First-principles data

BaAl2ZrO6 (R32) | PBEsol | volume 10.7 Å³ per atom
tetragonal Ru2Ge3 (P-4c2) | PBEsol | volume 15.0 Å³ per atom [measured: volume = 14.76 Å³/atom (diffraction)]
Mg2PBr (R3m), -2% biaxial strain in the (11-20) plane | SevenNet-0 (machine-learned potential) | volume 26.8 Å³ per atom
tetragonal ordered HgSe0.5S0.5 (P-4m2), -1.2% equibiaxial strain in (100) | Stillinger-Weber (force field) | volume 26.3 Å³ per atom